First-principles data

formula, symmetry, case, theory, remark, result, lab value
LaCoGe6, "P4/mmm, #123", -, PET-OMat-S (machine-learned potential), -, lowest optical phonon at the zone centre (negative if imaginary) 18.87 cm⁻¹, -
TiCo2, "Cmmm, #65", -, GGA-PBEsol, -, volume 11.5 Å³/atom, TiCo2 (Fd-3m): volume = 12.55 Å³/atom (diffraction)
ScRhGe, "P-62m, #189", "+1.6% [11-20] uniaxial strain, lateral dimensions fixed", GGA-PBEsol, -, calculated band gap 0.00 eV, -
ordered GeSe0.75Te0.25, "Pm, #6", -, HSE, -, calculated band gap 0.86 eV, -
CrCo2, "Cm, #8", -, r²SCAN, doubtful, density of states within about 0.2 eV of the Fermi level 1.019 states/eV per atom; spin polarisation near the Fermi level -15.34 %; largest spin moment on one atom 1.393 μB, -
NbRu2Al, "P4/mmm, #123", -, GGA-PBEsol, -, volume 14.4 Å³/atom, NbRu2Al (Fm-3m): volume = 14.43 Å³/atom (diffraction)
H4PdO2I2, Pmna, at 2.5 GPa, revM06, -, calculated smallest direct gap 3.548 eV; median energy of the optical transitions 8.918 eV, -
Hf2AlO, "P63/mmc, #194", -, HISS, -, volume 15.3 Å³/atom, -
CdBi2, "P-3m1, #164", -, GGA-PBEsol, without LO-TO splitting, highest zone-center phonon frequency 98 cm-1, -
Sr3Mg2Ag2Sb4, "P-3m1, #164", lattice parameters set to Sr3Mg2Ag2As4 values, GGA-PBEsol, -, elastic constant C33 94.40 GPa; elastic constant C44 44.43 GPa; Poisson's ratio (Hill average) 0.301; longitudinal speed of sound in a polycrystal 4.707 km/s; transverse speed of sound in a polycrystal 2.510 km/s; elastic Debye temperature 287.7 K, -
Au12Zn3Sn, "P4/mmm, #123", -, PET-OMAD-S (machine-learned potential), -, lowest optical phonon at the zone centre (negative if imaginary) 17.76 cm⁻¹, -
BaSr2Ca3, "P4/mmm, #123", ε_biax = +1% in the (100) plane, GGA-PBEsol, -, "density of states within about 0.2 eV of the Fermi level 1.461 states/eV per atom; energy relative to the unstrained cell 0.159 meV/atom; mean in-plane stress, positive in tension 0.045 GPa", -